DFT results

r²SCAN gives cubic NbFeSn [F4̄3m, no. 216] a B0 of 131 GPa.
r²SCAN predicts that a (103)-oriented surface of tetragonal ScMnCoSi₂ [P4/nmm, no. 129] has a surface energy γ of 1.74 J/m².
PBEsol+DMFT at 600 K with a fixed double counting, paramagnetic gives hexagonal TiMn₂ [P6₃/mmc, no. 194] a band gap of the paramagnetic state from DMFT of 0.0 eV, a DMFT mass enhancement of 1.94, a γ per formula unit (DMFT) of 25.3 mJ/(mol K²), a maximum root-mean-square z component of the instantaneous local moment in DMFT of 2.34 Bohr magnetons and a largest long-lived local moment along one axis in paramagnetic DMFT of 1.02 Bohr magnetons.
r²SCAN+U gives orthorhombic BaNiInO₄ [Pnma, no. 62] a mean atomic volume of 14.2 A^3/atom.
r²SCAN gives tetragonal HfTi₂Mn₂H₂ [I4/mmm, no. 139] a mean atomic volume of 12.5 A^3/atom.
r²SCAN predicts that rhombohedral Ni₃Tl₂S₂ [R3̄m, no. 166] has an E_f of -0.34 eV per atom.
r²SCAN predicts that cubic Ti₄Ni₂C [Fd3̄m, no. 227] has a density of 5.83 g/cm^3, a decomposition energy (negative if stable) of -11 meV/atom, a cohesive energy of 5.66 eV per atom and a total DOS at the Fermi energy of 0.87 per eV per atom.
r²SCAN predicts that the (012) surface of Cr5Si3 [F222] has a surface energy γ of 1.80 J/m².
r²SCAN gives VCrGaN [Pnma] a mean atomic volume of 11.7 A^3/atom.
r²SCAN predicts that tetragonal Cr₂Th₃N₆ [I4/mmm, no. 139] has a mean atomic volume of 13.2 A^3/atom.
r²SCAN predicts that hexagonal Co₃Ge [P6₃/mmc, no. 194] has a density of 9.19 g/cm^3, a cohesive energy of 4.43 eV per atom and a total DOS at the Fermi energy of 0.82 per eV per atom.
r²SCAN gives orthorhombic Ti₂Si₅ [Fddd, no. 70] a net magnetization of 0.00 μ_B/atom.
r²SCAN predicts that CuMgMo2N3 [P-6m2] (remark: the magnetic order is undecided) has a largest atomic magnetic moment of 0.19 Bohr magnetons, a saturation magnetisation μ_0M_s of 0.08 T, a magnitude of the spin polarization at the Fermi level of 42 % and an energetic preference for ferromagnetism over the lowest-lying alternative ordering of 0.0 meV per magnetic atom.
r²SCANh predicts that rhombohedral Cs₇(CN)Br₆ [R3, no. 146] has an E_f of -1.72 eV per atom.
r²SCAN gives a (101̄0)-oriented surface of trigonal Zr₉CoPd₉Pb₈Bi [P31m, no. 157] a surface energy γ of 1.42 J/m².
r²SCAN+U predicts that MgMn2F6 [P42/mnm] has an E_f of -3.25 eV per atom.
r²SCAN predicts that monoclinic Y₃NiHfN₅ [C2/m, no. 12] has a mean atomic volume of 12.7 A^3/atom.
r²SCAN gives monoclinic ZrCrGe₂ [C2/c, no. 15] (spin-paired calculation) a calculated bandgap of 0.00 eV.
r²SCAN gives SrCo2NbN3 [Cmmm] an E_f of -0.71 eV per atom.
r²SCAN gives tetragonal Zn₂GeS₄ [I4̄, no. 82] a net magnetization of 0.00 μ_B/atom.
In experiments on Na2MgPb (P63/mmc), the volume is 28.75 Å³/atom (293 K, diffraction). r²SCAN gives hexagonal Na₂MgPb [P6₃/mmc, no. 194] a mean atomic volume of 28.3 A^3/atom.
Experimentally, AlN (P63mc) has a cohesive energy of 5.85 eV per atom (with the zero-point energy taken out). Experimentally, AlN (phase not stated) has a density of 3.26 g/cm³ (298 K, hexagonal). r²SCAN predicts that rock-salt aluminium nitride has a density of 4.14 g/cm^3, a decomposition energy (negative if stable) of 169 meV/atom and a cohesive energy of 5.65 eV per atom.
r²SCAN+rVV10 predicts that orthorhombic GeNCl [Pca2₁, no. 29] (spin-paired calculation) has a density of 3.47 g/cm^3 and a cohesive energy of 4.01 eV per atom.
r²SCAN gives orthorhombic SrW₂O₇ [Cmc2₁, no. 36] a calculated direct band gap of 2.70 eV.
r²SCAN gives cubic ScMgCu₄ [F4̄3m, no. 216] an E_f of -0.23 eV per atom.
r²SCAN predicts that a (112̄0)-oriented surface of rhombohedral Ca₃Sc₂O₆ [R3̄c, no. 167] has a valence band maximum below the vacuum level of 4.32 eV.
r²SCAN predicts that Mg2Co6C [Fm-3m] has a B0 of 143 GPa.
r²SCAN+U gives 4H-strontium manganese trioxide a net magnetization of 0.00 μ_B/atom.
r²SCAN+rVV10 gives monoclinic Ti₂Ni₃Bi₃ [Cc, no. 9] a calculated bandgap of 0.00 eV.
r²SCAN+U predicts that tetragonal V₂O(PO₄) has a density of 3.92 g/cm^3, a decomposition energy (negative if stable) of -33 meV/atom and a total DOS at the Fermi energy of 0.06 per eV per atom.
r²SCAN+rVV10 gives monoclinic Ag₂MnSe₃S [Pc, no. 7] a mean atomic volume of 22.3 A^3/atom.
r²SCAN+rVV10 gives triclinic IrI₂Br₂ [P1̄, no. 2] a density of 6.27 g/cm^3, a decomposition energy (negative if stable) of 14 meV/atom and a cohesive energy of 2.94 eV per atom.